Simulation summary

We ran HSE06 hybrid DFT on Cu6Hf2ZrAs6 in #162 and found that its DOS within ~0.4 eV of E_F is 0.115 states/eV per atom. When Hf2Rh2Au in #127 is calculated with DFT (PBEsol), the bulk modulus B is 181 GPa. When the (100) InGaPSb surface in #25 (10.5 Å film) is calculated with rev-vdW-DF2, the calculated E_g (direct) is 0.377 eV. We ran HSE06 hybrid DFT on the (100) WPt2Ni2 surface in #12 (9.0 Å film) and found that its calculated band gap is 0.00 eV. We ran r2SCAN+rVV10 on CrI3 in #162 and found that its maximum spin magnetic moment on a single atom is 3.161 μ_B. In experiments on CrI3 (R-3), the ordered moment is 3 μB (for Cr, 4 K, neutron powder diffraction). We ran HSEsol on the (11-20) FePt2 surface in #194 (8.6 Å film) and found that its DOS within ~0.2 eV of E_F is 0.428 states/eV per atom and its maximum spin magnetic moment on a single atom is 3.687 μ_B. We ran r2SCAN meta-GGA on Sb substituting for P in wurtzite InP in P63mc (12.5% Sb) and found that its unit-cell parameter a is 4.225 angstrom, its c-axis lattice parameter is 6.941 angstrom, its average distance from the impurity site to the 4 nearest atoms is 2.743 angstrom and its ΔV_atom/V_atom is 4.124 %. When the neutral point defect Va(Au) in AuAl in #129 (32-atom cell, Al-rich) is calculated with r2SCAN+SOC (remark: doubtful: it includes the strain energy of another functional's geometry), the formation energy E_f is 0.57 eV. When Ba2Nb2O7 in C2/m is calculated with DFT (PBEsol), the m_h* (harmonic average over directions) is 2.590 m_0, the Voigt–Reuss–Hill shear modulus is 15.46 GPa, the E_Hill is 42.31 GPa, the ν (Hill average) is 0.368 and the isotropic aggregate V_P is 4.140 km/s. When the (100) SrCu2AsSb surface in #129 (8.8 Å film) is calculated with HSEsol (remark: doubtful), the DOS within ~0.2 eV of E_F is 0.385 states/eV per atom. When the neutral point defect Te(S) (site 2 of 2) in Mo4S2Se3Te3 in #1 (24-atom cell) is calculated with r2SCAN0, the calculated width of the largest electronic gap close to E_F is 1.938 eV and the calculated HOMO-LUMO gap is 1.938 eV. When the neutral point defect Va(Cr) in NaCaCrH6 in #216 (36-atom cell) is calculated with rMS-RPBEl, the net μ_spin per cell is 8 μ_B and the maximum spin magnetic moment on a single atom is 2.678 μ_B. We ran r2SCAN meta-GGA on MgB7 in #74 and found that its calculated width of the largest electronic gap close to E_F is 1.690 eV and its calculated HOMO-LUMO gap is 1.690 eV. In the lab, it shows a band gap of 1.9 eV (single crystal, UV-vis spectroscopy). We ran r2SCAN meta-GGA on the (110) Sc2IrAg surface in #225 (6.9 Å film) and found that its γ_surf is 1.41 J/m². We ran vdW-DF3-opt2 on the (100) LaAgCuGe2 surface in #119 (4.3 Å film) and found that its work function φ is 4.03 eV. When the point defect Li(Fe) in beta-FeSO4 (1 in 8) is calculated with r2SCAN meta-GGA, the unit-cell parameter a is 8.707 angstrom, the lattice parameter b is 6.674 angstrom, the c-axis lattice parameter is 4.793 angstrom, the average distance from the impurity site to the 6 nearest atoms is 2.157 angstrom and the ΔV_atom/V_atom is -1.749 %. When the neutral point defect Ni(Mn) in MnNi6Zn in #123 (32-atom cell, from the pure elements) is calculated with r2SCAN+rVV10, the formation energy E_f is 0.98 eV. When Bi2MoO6 in #41 is calculated with r2SCAN meta-GGA, the calculated band gap is 2.29 eV. Measurements on Bi2MoO6 (Pca21) find a band gap of 2.8 eV. We ran r2SCAN+rVV10 on the (10-11) Co2AgSn4 surface in #166 (7.1 Å film) and found that its work function φ is 4.47 eV. When Zr2Ti2GeSi in #99 is calculated with SOGGA, the DOS within ~0.4 eV of E_F is 0.813 states/eV per atom. We ran vdW-DF2 on the point defect Cu(Au) in HfAuN in #166 (1 in 8) and found that its calculated width of the largest electronic gap close to E_F is 0.229 eV and its calculated HOMO-LUMO gap is 0.229 eV. When Ni3Pt5Si8Ge8 in #139 is calculated with r2SCAN meta-GGA, the density is 8.454 g cm⁻³, the average nearest-neighbor distance ⟨d_NN⟩ is 2.438 angstrom, the unit-cell parameter a is 5.744 angstrom, the c-axis lattice parameter is 23.30 angstrom, the Ni–neighbour distance averaged over the 8 closest atoms is 2.420 angstrom and the Pt–neighbour distance averaged over the 8 closest atoms is 2.554 angstrom. We ran r2SCAN meta-GGA on the point defect Al(Sn) in Sr2CaSnTe4 in #10 (1 in 4) and found that its net μ_spin per cell is 1 μ_B and its maximum spin magnetic moment on a single atom is 0.402 μ_B. When Ga substituting for Hf in HfS3 in P21/m (1 in 8) is calculated with HSE06+D3(BJ), the calculated width of the largest electronic gap close to E_F is 0.816 eV, the calculated HOMO-LUMO gap is 0.693 eV, the net μ_spin per cell is 1 μ_B and the maximum spin magnetic moment on a single atom is 0.161 μ_B. As measured, undoped HfS3 (monoclinic P2_1/m, P21/m) has a band gap of 2.45 eV (single crystal, UV-VIS absorption).